Computed values

Q: What does r2SCAN meta-GGA give for W2RhAl3 in No. 166?
A: The volume per atom is 14.3 A^3/atom.

Task: estimate the DFT (PBEsol) result for Li2MnSnS4 in Pc.
Answer: ΔH_f -0.82 eV/atom

Task: estimate the BEEF-vdW result for HfPd2Te3Se3 in P3m1.
Answer: N(E) within ~0.2 eV of E_F 0.383 states/eV per atom

Task: estimate the HSE06 hybrid DFT result for a sheet of WS2 (+0.5% biaxial strain in its plane).
Answer: calculated band gap 2.15 eV

Q: What does HSE06+D3(BJ) give for C16H16N2S4 in No. 2 (remark: doubtful)?
A: The reciprocal of the direction-averaged inverse hole effective mass is 5.106 m_0.

Q: What does PET-OMat-S (machine-learned potential) give for K4Co7O16 in P21?
A: The bulk modulus is 58 GPa.

Q: What does RS-DDH give for post-aragonite CaCO3 in Pmmn?
A: The calculated band gap is 7.59 eV.

Task: estimate the SCAN result for FeAlPb in No. 107.
Answer: net magnetization 0.81 μ_B/atom

Task: estimate the r2SCAN meta-GGA result for CoAgCu2Al6 in No. 156.
Answer: N(E) within ~0.2 eV of E_F 0.176 states/eV per atom, arithmetic mean of the Voigt and Reuss shear moduli 80.73 GPa, isotropic Young's modulus in the Voigt–Reuss–Hill (VRH) scheme 198.5 GPa, C11 225.1 GPa, C12 80.25 GPa and C13 51.46 GPa

In experiments on Fe3N (P6322), the ordered moment is 2 μB (powder, for Fe, SQUID magnetometry).
Q: What does vdW-DF2 give for Fe3N in No. 182 (up-up-down-down spin configuration)?
A: The N(E) within ~0.4 eV of E_F is 1.228 states/eV per atom, the largest local magnetic moment (spin contribution) is 2.014 Bohr magnetons and the energy referenced to the calculation started from parallel spins is 74.24 meV per Fe atom.

In experiments on unstrained C6F4I2 (P21/c), the volume is 17.39 Å³/atom (180 K, diffraction).
Task: estimate the HSE06+D3 result for C6F4I2 in P21/c (+2% biaxial strain in the (001) plane).
Answer: volume per atom 18.9 A^3/atom

Task: estimate the rVV10+U result for vacancy-ordered double perovskite Rb2MoBr6.
Answer: N(E) within ~0.2 eV of E_F 0.576 states/eV per atom, degree of spin polarisation around E_F 100 % and largest local magnetic moment (spin contribution) 1.486 Bohr magnetons

Q: What does PET-OMat-S (machine-learned potential) give for Y3Sc3Ga2N8 in R3m?
A: The lowest optical-branch frequency at the BZ center (negative for an imaginary mode) is 47.43 cm^-1.

Q: What does HSE06 hybrid DFT give for KNp2Te6 in Immm (+3% biaxial strain in the (001) plane)?
A: The N(E) within ~0.2 eV of E_F is 0.299 states/eV per atom.

Q: What does r2SCAN+rVV10 give for ScTiNi in No. 62?
A: The calculated band gap is 0.00 eV.

Q: What does HSE06 hybrid DFT give for Sr4As2ClBr in No. 2 (at a pressure of 1.5 GPa)?
A: The a-axis lattice constant is 8.773 Å, the length of lattice vector b is 8.842 Å, the c-axis lattice parameter is 8.844 Å, the D_calc is 4.180 g/cc, the mean NN distance is 3.050 Å and the smallest first-neighbour distance of bromine is 3.150 Å.

Task: estimate the PBEsol+SOC result for GdPd2Si2 in No. 139 (ε_[001] = -4.5%, uniaxial).
Answer: N(E) within ~0.2 eV of E_F 0.475 states/eV per atom, largest local magnetic moment (spin contribution) 6.762 Bohr magnetons and maximum absolute local orbital moment 0.043 Bohr magnetons

Task: estimate the DFT (PBEsol) result for Fe7Pt in No. 47.
Answer: volume per atom 11.8 A^3/atom

Task: estimate the MS0 result for Ni7Pd9 in No. 139 (remark: doubtful: a reported test of magnetic order or of stability may not show what is said of it).
Answer: net magnetization 0.06 μ_B/atom

Task: estimate the AM05 result for LiHf3O6 in No. 8 (remark: doubtful: it includes the strain energy of another functional's geometry).
Answer: ΔH_f -3.23 eV/atom

Task: estimate the r2SCAN+SOC result for LaAg5 in F-43m.
Answer: volume per atom 20.4 A^3/atom

Task: estimate the DFT (PBEsol) result for A15 V3Sn in No. 223 (ε_biax = -1% in the (111) plane).
Answer: E(ε) − E(0) 0.153 meV atom⁻¹ and average in-plane stress (tensile positive) -0.443 GPa

Q: What does r2SCAN meta-GGA give for Al2NP in R3m (at 4 GPa)?
A: The volume per atom is 14.5 A^3/atom.

Q: What does PBEsol+SOC give for Sc2MnCuSi4 in No. 38?
A: The N(E) within ~0.2 eV of E_F is 0.510 states/eV per atom, the largest local magnetic moment (spin contribution) is 1.494 Bohr magnetons and the maximum absolute local orbital moment is 0.022 Bohr magnetons.